Q: What does DFT-PBE give for a neutral S monovacancy (next to 1 Hf and 2 Ta) in a sheet of HfZrTaS$_6$ (cell size N$_{atoms}$ = 27)?
A: The work function is 5.20 eV.

Task: estimate the MACE-MPA-0 (machine-learned potential) result for Mg2Zn2TeSe3 [R3m] (remark: doubtful: the cell and its end members may not have kept one structure).
Answer: energy of mixing from MgZnSe2 and MgZnTe2 in the R3m structure 45.48 meV/atom

Task: estimate the DFT-PBEsol result for a (10$\bar{1}$0) surface slab of MoC (film thickness ~8 Å).
Answer: density of states within about 0.2 eV of the Fermi level 0.418 states/eV per atom

Q: What does DFT-PBE give for Co$_2$NiSi$_6$ [C2/m]?
A: The density of states within about 0.4 eV of the Fermi level is 0.248 states/eV per atom.

Q: What does DFT (r2SCAN) give for a neutral Ta monovacancy (site 3 of 3) in Ta$_3$Al$_5$ [P4/mmm] (cell size N$_{atoms}$ = 32)?
A: The density of states within about 0.4 eV of the Fermi level is 0.336 states/eV per atom.

Q: What does DFT-PBEsol give for Sc$_2$InAlN$_4$ [R$\bar{3}$m]?
A: The lowest optical phonon at the zone centre (negative if imaginary) is 118.0 cm⁻¹.

Task: estimate the DFT (r2SCAN) result for Pt$_4$AlGa$_7$ [P$\bar{4}$3m] (remark: doubtful).
Answer: density of states within about 0.4 eV of the Fermi level 0.312 states/eV per atom

Task: estimate the PET-OMat-S (machine-learned potential) result for Sn3SiGe4 [P3m1].
Answer: volume 28.0 Å³/atom

Task: estimate the DFT-PBE result for lithium cobalt oxide [P4/mmm, tetragonal].
Answer: mean Fermi velocity 3.297 10⁵ m/s, spin polarisation near the Fermi level -46.29 % and largest spin moment on one atom 1.931 μB

Task: estimate the DFT-PBEsol result for Ga3Al3As5P [Cm].
Answer: mean distance from As to its 4 nearest neighbours 2.451 Å and mean distance from P to its 4 nearest neighbours 2.387 Å

Task: estimate the r2SCAN+D4 result for a neutral S monovacancy in Zn$_4$SeS$_3$ [P$\bar{4}$3m] (32-atom cell, μ$_i$ = μ$_i$(pure element)).
Answer: formation energy 4.36 eV

Q: What does DFT (LDA) give for a Sb dopant on a Si site in Ge$_3$Si$_3$N$_8$ [P$\bar{6}$] (1 of 6 replaced)?
A: The lattice constant a is 7.810 Å, the lattice constant c is 3.050 Å, the mean distance from the doped site to its 4 nearest neighbours is 2.032 Å and the change in volume per atom is 4.009 %.

Task: estimate the DFT (LDA) result for a (100)-oriented Li$_2$HfO$_3$ surface [C2/m] (t$_{film}$ = 4.7 Å).
Answer: calculated smallest direct gap 4.587 eV

Task: estimate the PET-OMat-S (machine-learned potential) result for the (11-20) surface of TaNbN2 [P-6m2] (8.8 Å film).
Answer: surface energy 2.66 J/m2

Q: What does rVV10 give for As substituting for Te (site 1 of 4) in W3MoTe8 [P-6m2] (4.17% As)?
A: The calculated widest gap near the Fermi level is 0.340 eV and the calculated gap between filled and empty levels is 0.000 eV.

Task: estimate the SevenNet-0 (machine-learned potential) result for NiAs-type CrTe [P6$_3$/mmc].
Answer: formation energy -0.13 eV/atom

Q: What does DFT (LDA) give for a (11$\bar{2}$0)-oriented LaAl$_2$Ge$_2$ surface [P$\bar{3}$m1] (t$_{film}$ = 6.5 Å) (remark: doubtful: it includes the strain energy of another functional's geometry)?
A: The surface energy is 1.05 J/m2.

Q: What does DFT-PBE give for Cs$_4$HfZrI$_8$Br$_4$ [C2/m] (remark: doubtful: it includes the strain energy of another functional's geometry)?
A: The energy of mixing from Cs4HfZrI12 and Cs4HfZrBr12 in the R-3m structure is 5.437 meV/atom.

Task: estimate the BLYP+D3 result for a (001)-oriented CdSb-type ZnAs surface (t$_{film}$ = 11.5 Å).
Answer: calculated smallest direct gap 0.658 eV

Task: estimate the DFT (LDA) result for a Sb dopant on a Pb site in Ag$_5$Pb$_2$O$_6$ [P$\bar{3}$1m] (1 of 4 replaced).
Answer: density of states within about 0.4 eV of the Fermi level 0.092 states/eV per atom

Q: What does DFT-PBEsol give for a (001) film of ZrC (about 9 Å thick, with Ti for the outermost Zr)?
A: The density of states within about 0.2 eV of the Fermi level is 0.155 states/eV per atom.

Q: What does revPBE give for a (11$\bar{2}$0)-oriented TaNbC$_2$ surface [P$\bar{6}$m2] (t$_{film}$ = 5.6 Å)?
A: The density of states within about 0.2 eV of the Fermi level is 0.268 states/eV per atom.

Q: What does PET-OMat-S (machine-learned potential) give for Nb$_5$Te$_2$S$_2$ [C2/m]?
A: The elastic Debye temperature is 350.2 K.

Q: What does DFT-PBEsol give for PbGe$_7$ [P3m1]?
A: The lattice constant a is 4.106 Å and the lattice constant c is 13.64 Å.

Q: What does PET-MAD-S 1.6 (machine-learned potential) give for Sb$_2$NbVO$_{10}$ [Pm]?
A: The volume is 14.6 Å³/atom.

Q: What does DFT (r2SCAN) give for Sr$_4$CuCoN$_4$ [C2/m]?
A: The volume is 18.2 Å³/atom.

Q: What does DFT-PBEsol give for ScAlN$_2$ [P3m1]?
A: The calculated smallest direct gap is 3.271 eV.

Task: estimate the GFN1-xTB (tight binding) result for Ge$_7$Si [R3].
Answer: density of states within about 0.4 eV of the Fermi level 0.187 states/eV per atom

Q: What does PET-OMat-S (machine-learned potential) give for a C dopant on a P site (next to 4 Ga) in Ga$_3$AlP$_4$ [P$\bar{4}$m2] (1 of 16 replaced)?
A: The substitution energy is 2.52 eV.

Q: What does PBE+U give for a (110)-oriented anatase TiO$_2$ surface [I4$_1$/amd] (t$_{film}$ = 5.4 Å)?
A: The ionization potential is 7.22 eV.
When TiO2 (anatase, I41/amd) is measured, the ionisation energy is 7.3 eV (valence band maximum relative to vacuum).

Q: What does DFT-PBE give for K$_2$TeCl$_6$ [Fm$\bar{3}$m]?
A: The volume is 31.1 Å³/atom.
In experiments on it, the volume is 28.96 Å³/atom (diffraction).

Q: What does hybrid DFT (HSE06) give for α-Si3N4 [P31c]?
A: The calculated widest gap near the Fermi level is 6.065 eV and the calculated gap between filled and empty levels is 6.065 eV.
Experiment gives it an optical gap of 5.6 eV (powder, diffuse reflectance edge).